Computed values

| Compound | Space group | Theory | Volume [Å³ per atom] | experimental value |
|---|---|---|---|---|
| MgHfPt2Sb2 | R3m | r2SCAN+rVV10 | 21.0 | - |
| bismuth trioxide (Bi2O3) | Fdd2 | r2SCAN | 18.8 | Bi2O3 (P-421c): volume = 16.91 Å³/atom (diffraction) |
| LuSc3O6 | P1 | r2SCAN | 12.4 | - |
| Zr2B2N | R-3m | r2SCAN | 11.0 | - |
| potassium vanadium trioxide (KVO3) | Pbcm | r2SCAN | 15.7 | volume = 15.87 Å³/atom (diffraction) |
| AgSi3As5 | P2/c | r2SCAN+rVV10 | 21.7 | - |
| Ru3Ge2 | Pnma | r2SCAN | 15.2 | - |
| ZrNF | F-43m | r2SCAN | 11.6 | - |
| SrBr2Cl4 | Cmce | r2SCAN+rVV10 | 28.0 | - |
| CrGa2 | P4/mmm | r2SCAN | 16.1 | - |
| Ti2RuSi | Fm-3m | r2SCAN | 14.6 | - |
| ScCoB4 | Cmmm | r2SCAN | 8.6 | - |
| Bi8IrO15 | Cm | r2SCAN | 15.8 | - |
| Co2NiCu3As3 | P63/mmc | r2SCAN+rVV10 | 12.4 | - |
| BaCd2(AsO4)2 | R-3 | r2SCAN | 14.1 | - |
| SrCuAsF7 | P-1 | r2SCAN | 14.5 | - |
| CuNi2S4 | Fd-3m | r2SCAN | 15.5 | - |
| Al2ZrO5 | Cmcm | r2SCAN | 11.2 | - |
| Ag5SbPON | P1 | r2SCAN+rVV10 | 16.9 | - |
| Sr3O2(SO4) | P-1 | r2SCAN | 15.5 | - |
| CuMgGe3N5 | Cmcm | r2SCAN | 12.6 | - |
| LiCa12Ni5Al2O24 | R32 | r2SCAN | 11.2 | - |
| ScV2Ge | P42/n | r2SCAN | 17.0 | - |
| Ti2Mn3Al | P63/mmc | PBEsol | 12.8 | - |
| Ag3PtSbTe4 | Pc | r2SCAN+rVV10 | 25.1 | - |
| arsenic (As) | P-3m1 | r2SCAN+rVV10 | 25.2 | As (R-3m): volume = 21.33 Å³/atom (78 K, diffraction) |
| DyZr3N2 | C2/m | r2SCAN | 17.4 | - |
| Ti5Co2Pd13 | P4/m | r2SCAN | 14.4 | - |
| Mg2Mn2C3 | C2/m | r2SCAN | 11.2 | - |
| CaSiN2 | Cmce | r2SCAN | 12.6 | CaSiN2 (Pbca): volume = 12.11 Å³/atom (150 K, diffraction) |
| ZnO | P63/mmc | r2SCAN | 9.8 | ZnO (P63mc): volume = 11.90 Å³/atom (293 K, diffraction) |
| Bi2NiO5 | P-1 | r2SCAN+U+rVV10 | 12.7 | - |